Calculations on post-perovskite magnesium metasilicate with DD-r²SCANH yield a theoretical maximum bandgap in the neighbourhood of the Fermi energy of 9.000 eV and a theoretical HOMO-LUMO gap of 9.000 eV. In the lab, MgSiO3 (enstatite, Pbca) shows a band gap of 8.8 eV (300 K, normal-incidence specular reflectance).
Calculations on a neutral P-on-As antisite (site 4 of 4) in InGa6P3As4 (P1) (28-atom cell, from the pure elements) with MS2 (remark: doubtful: it includes the strain energy of another functional's geometry) yield a defect formation energy of -0.13 eV.
Calculations on the (111) facet of IrRh3 (Pm-3m) (8.8 Å thin film) with r²SCAN yield an E_vac − E_F of 5.26 eV.
With optB88-vdW, we obtain for a neutral Hf-on-In antisite defect in HfPd2In (P4/mmm) (32-atom supercell) an electronic DOS in a window of about ±0.4 eV centered on the Fermi energy of 0.506 states/eV per atom.
With HLE17, we obtain for the (001) facet of TaV2N (C2/m) (8.4 Å thin film) (remark: doubtful) a theoretical band-gap energy of 0.00 eV.
With PET-OMat-S (machine-learned potential), we obtain for a neutral Ga-on-Ni antisite defect in LaRh2NiGa4 (R-3m) (vs. pure elements, 32 atoms/cell) a defect formation energy of 1.48 eV.
With r²SCANh, we obtain for α-lithium oxide a theoretical maximum bandgap in the neighbourhood of the Fermi energy of 6.558 eV and a theoretical HOMO-LUMO gap of 6.558 eV. As measured, it has a band gap of 8.0 eV.
With vdW-DF2, we obtain for the (11-20) facet of Ni2CuAl4 (R3m) (6.9 Å thin film) a theoretical band-gap energy of 0.00 eV.
Calculations on the (10-10) surface of Y3AgAl3Ge2 (P-62m) (12.1 Å film) with GGA-PBEsol (remark: doubtful) yield an electronic DOS in a window of about ±0.2 eV centered on the Fermi energy of 0.494 states/eV per atom.
With SevenNet-0 (machine-learned potential), we obtain for 2H-silver a volume of 18.1 Å³/atom. In experiments on it, the volume is 17.81 Å³/atom (diffraction).
With r²SCAN, we obtain for Mg6LaCu2 (P4/mmm) a ΔH_f of -0.08 eV per atom.
Calculations on Rb2LiHgF6 (Fm-3m) with rev-vdW-DF2 yield a theoretical band-gap energy of 0.00 eV.
Calculations on the (11-20) facet of HgBiAs (R3m) (10.0 Å thin film) with SG4 (remark: doubtful: it includes the strain energy of another functional's geometry) yield a γ_surf of 0.38 J m⁻².
Calculations on Ag2Cu2O3 (C222) with r²SCAN+D3(BJ)-ATM yield a total spin moment m_s of the cell of 7.956 μB and a highest spin magnetic moment among all atomic sites of 0.644 μB.
With GGA-PBEsol, we obtain for Sr2PdGa3 (P-6m2) a C33 of 47.56 GPa, a C44 of 26.01 GPa, a Voigt-Reuss-Hill Poisson ratio ν_VRH of 0.281, a polycrystalline longitudinal elastic wave velocity v_l of 3.880 km s⁻¹, a transverse sound velocity v_t of the polycrystalline aggregate of 2.142 km s⁻¹ and a Debye temperature Θ_D from the average sound velocity of 244.6 K.
With GGA-PBEsol, we obtain for CoAgAl2 (P-3m1) a min. optical phonon freq. at Γ (imag. as negative) of 81.37 1/cm.
With HSE12, we obtain for C substituting for N in Ti2ZnN (P63/mmc) (1 in 8) an electronic DOS in a window of about ±0.4 eV centered on the Fermi energy of 0.307 states/eV per atom.
With GGA-PBEsol, we obtain for the (100) surface of Fe3Al2B2 (Cmmm) (4.3 Å film) a γ_surf of 3.14 J m⁻².
With r²SCAN+rVV10, we obtain for the (110) facet of full-Heusler ScPd2Pb (7.0 Å thin film) an E_vac − E_F of 4.18 eV.
Calculations on MoMn2Ga (Fm-3m) with r²SCAN (remark: doubtful) yield an a-axis length of 6.132 Å, a density of 7.937 g/cm3, a ⟨d_NN⟩ of 2.655 Å and a minimum interatomic distance of 2.655 Å.
Calculations on F incorporated on the O sublattice (site 2 of 3) in Na3NpO4 (Fmmm) (1-in-16 replacement) with GGA-PBEsol yield a theoretical HOMO-LUMO gap of 0.000 eV.
Calculations on a neutral Si-on-Ga antisite defect in ordered Ba0.5Ca0.5GaSi (P63/mmc) (vs. pure elements, 36 atoms/cell) with HSE (remark: doubtful: it includes the strain energy of another functional's geometry) yield a defect formation energy of 0.37 eV.
With r²SCAN, we obtain for the (11-20) facet of W2TiSiC4 (P3m1) (6.4 Å thin film) (remark: doubtful: the cells may differ in a second way, such as a distortion that only some of them made, so their differences needn't come from the stated change) a ⟨d_NN⟩ of 1.933 Å, a geometric slab thickness excluding atomic radii of 5.080 Å and a minimum interatomic distance of 1.797 Å.
Calculations on LiSbSe2 (I41/amd) with r²SCAN (remark: doubtful: it includes the strain energy of another functional's geometry) yield a ΔH_f of -0.71 eV per atom.